DFT results

1. Cd5SeTe4 in R3m, No. 160, (0001) in-plane biaxial strain of -3%: r²SCAN0 calculated band gap E_g 2.0 eV [lab value: unstrained Cd5SeTe4 (alloy, F-43m): band gap 1.43 eV (photoluminescence)]
2. intermetallic Ti3Sn in Pm-3m, No. 221: DFT-HSE06 calculated band gap E_g 0.0 eV